{"compound": "rhombohedral tetraaluminium tricarbide", "system": "neutral aluminum vacancy defect (site 2 of 2), calculated in a cell of 28 atoms", "method": "revPBE", "remark": "doubtful", "total spin magnetic moment of the cell [μ_B]": 0.299, "max. atomic spin moment ms [μ_B]": 0.066}
{"compound": "L10 AuPd", "system": "(110) surface, film 6.0 angstroms in thickness", "method": "DFT (PBEsol)", "remark": "doubtful", "DOS within ~0.2 eV of EF [states/eV per atom]": 1.111}
{"compound": "In2GaP3", "space_group": "Imm2", "system": "(100) surface, 8.1 Å film", "method": "HSE06@PBE", "electron affinity (EA) [eV]": 3.69}
{"compound": "delafossite CoPdO2", "space_group": "R-3m", "system": "(11-20) surface, film 7.0 angstroms in thickness", "method": "DFT (PBE)", "DOS within ~0.2 eV of EF [states/eV per atom]": 0.552}
{"compound": "lanthanum copper oxysulfide (LaCuOS)", "space_group": "P4/nmm", "method": "DFT (PBEsol)", "average volume per atom [A^3/atom]": 16.2, "experiment": "volume = 17.00 Å³/atom (diffraction)"}
{"compound": "GaCo4Be2Ge", "space_group": "R-3m", "method": "DFT (PBEsol)", "average volume per atom [A^3/atom]": 10.1}
{"compound": "epsilon-lutetium sesquisulfide", "system": "(0001) surface, film 9.0 angstroms in thickness", "method": "DFT (PBEsol)", "electron affinity (EA) [eV]": 4.70}
{"compound": "IrScSi3", "space_group": "I4mm", "system": "(100) surface, film 6.1 angstroms in thickness", "method": "DFT (PBEsol)", "electron work function [eV]": 4.49}
{"compound": "cobalt(II,III) sulfide (Co3S4)", "space_group": "Fd-3m", "method": "DFT (PBEsol)", "lattice constant a [Å]": 9.148, "experiment": "a = 9.416 Å (spinel)"}
{"compound": "M'-yttrium orthotantalate", "system": "(010) surface, film 11.1 angstroms in thickness", "method": "DFT (PBEsol)", "electron affinity (EA) [eV]": 3.38}
{"compound": "hexagonal lanthanum sesquioxide", "space_group": "P-3m1", "system": "(001) surface, film 6.0 angstroms in thickness", "method": "HSE06 hybrid DFT", "computed Eg (direct) [eV]": 5.291, "experiment": "La2O3 (C-form, Ia-3): optical gap = 5.6 eV (film, onset of strong absorption, UV absorption edge)"}
{"compound": "Ta2AsP", "space_group": "Imm2", "system": "(010) surface, 5.0 Å film", "method": "r2SCAN meta-GGA", "remark": "doubtful: it includes the strain energy of another functional's geometry", "specific surface energy [J/m2]": 2.81}